{"formula": "Si5Ge2CSn2", "sg": "Imm2, orthorhombic", "xc": "PET-MAD-S 1.6 (machine-learned potential)", "formation energy from the elements [eV per atom]": 0.31}
{"formula": "SnMgO2", "sg": "Pm, monoclinic", "case": "indium on the magnesium site (In_Mg) (site 2 of 3), 1 in 6", "xc": "optB86b-vdW", "remark": "doubtful: it includes the strain energy of another functional's geometry", "ΔE_sub [eV]": 3.67}
{"formula": "TiSi", "sg": "Cmmm", "case": "Sc substituting for Ti, 1 in 16", "xc": "PBE", "average DOS within approximately ±0.4 eV of the Fermi level [states/eV per atom]": 0.610}
{"formula": "HfZrCN", "sg": "P3m1", "case": "neutral C vacancy, 36-atom cell, from the pure elements", "xc": "vdW-DF-cx", "remark": "doubtful: it includes the strain energy of another functional's geometry", "E_f [eV]": 0.95}
{"formula": "AlBAs2", "sg": "R3m", "case": "(11-20) surface, 7.4 Å film", "xc": "PBE", "electron affinity (EA) [eV]": 4.38}
{"formula": "bct indium metal", "case": "(1 0 0)-oriented surface, 11.5 Å film", "xc": "r2SCAN", "surface energy per unit area [J m⁻²]": 0.47, "measured": "In (I4/mmm): mean surface energy 0.674 J/m² (high temperature, near melting point)"}
{"formula": "1T-MnLi2O2", "case": "(0001)-oriented surface, 10.5 Å film", "xc": "PBEsol", "nearest-neighbor distance averaged over all atoms [Å]": 1.995, "geometric slab thickness excluding atomic radii [Å]": 9.062, "smallest interatomic separation [Å]": 1.934}
{"formula": "Cd2ZnMg3Te6", "sg": "P31m, trigonal", "xc": "TPSS", "remark": "doubtful: it includes the strain energy of another functional's geometry", "formation energy from the elements [eV per atom]": -0.66}
{"formula": "CsH2PO4 (CDP)", "sg": "P21/m, monoclinic", "case": "silicon on the phosphorus site (Si_P), 1 in 4", "xc": "r2SCAN", "ΔE_sub [eV]": 1.01}
{"formula": "HfNbTa4Si12", "sg": "I222", "xc": "r2SCAN", "volume [Å3/atom]": 14.7}
{"formula": "ordered Ge0.5Sn0.5C", "sg": "R3m, rhombohedral", "xc": "PBE", "volume [Å3/atom]": 14.8}
{"formula": "delafossite AgAlO2", "sg": "R-3m", "case": "(11-20) surface, 8.6 Å film", "xc": "LDA", "IP [eV]": 5.55}
{"formula": "ZnV2O6", "sg": "C2", "case": "neutral V-on-Zn antisite, 36-atom cell, from the pure elements", "xc": "AM05", "remark": "doubtful: it includes the strain energy of another functional's geometry", "E_f [eV]": -1.76}
{"formula": "ThPTe", "sg": "P4/nmm, tetragonal", "xc": "r2SCAN", "bulk elastic modulus [GPa]": 80}
{"formula": "SnSi5C4Ge2", "sg": "P3m1", "xc": "PBE", "a-axis lattice constant [Å]": 3.410, "length of lattice vector c [Å]": 17.48}
{"formula": "ordered Al0.625In0.125Ga0.25P0.75As0.25", "sg": "P1, triclinic", "xc": "r2SCAN", "density [g/cm³]": 3.473, "nearest-neighbor distance averaged over all atoms [Å]": 2.389, "a-axis lattice constant [Å]": 7.568, "b-axis lattice constant [Å]": 7.572, "length of lattice vector c [Å]": 7.863, "mean In–neighbor distance (4 nearest neighbors) [Å]": 2.530}
{"formula": "Cs2HfCl6 (cesium hexachlorohafnate)", "sg": "Fm-3m, cubic", "case": "tellurium on the chlorine site (Te_Cl), 1 in 24", "xc": "PBEsol", "net magnetic moment of the simulation cell (spin only) [μB]": 1, "maximum site-projected spin moment [μB]": 0.346}
{"formula": "Sn2Ge2CSi7", "sg": "Cm, monoclinic", "xc": "r2SCAN", "remark": "doubtful: it includes the strain energy of another functional's geometry", "formation energy from the elements [eV per atom]": 0.28}
{"formula": "L12 ZnPt3", "case": "(1 1 1)-oriented surface, 11.2 Å film", "xc": "PBE", "E_vac − EF [eV]": 5.16}
{"formula": "PdHfSi", "case": "film with its surfaces parallel to the (001) planes, about 11 Å thick, with Pb for the outermost Si", "xc": "r2SCAN", "average DOS within approximately ±0.2 eV of the Fermi level [states/eV per atom]": 0.500}
{"formula": "gamma-tin(II) fluoride", "case": "antimony on the tin site (Sb_Sn), 1 in 8", "xc": "LDA", "remark": "doubtful: it includes the strain energy of another functional's geometry", "ΔE_sub [eV]": 2.34}
{"formula": "rock-salt lead sulphide", "sg": "Fm-3m, cubic", "case": "(0 0 1)-oriented surface, 8.8 Å film", "xc": "PBE", "remark": "doubtful: it includes the strain energy of another functional's geometry", "surface energy per unit area [J m⁻²]": 0.20}
{"formula": "β-elemental tin", "sg": "I41/amd, tetragonal", "case": "(1 0 1)-oriented surface, 5.7 Å film", "xc": "PBE", "E_vac − EF [eV]": 3.88, "measured": "Sn (I41/amd): work function 4.42 eV"}
{"formula": "SnRbCsI6", "sg": "F-43m, cubic", "xc": "PBEsol", "density [g/cm³]": 4.802, "nearest-neighbor distance averaged over all atoms [Å]": 3.134, "a-axis lattice constant [Å]": 11.50, "mean Cs–neighbor distance (12 nearest neighbors) [Å]": 4.065, "mean Rb–neighbor distance (12 nearest neighbors) [Å]": 4.065}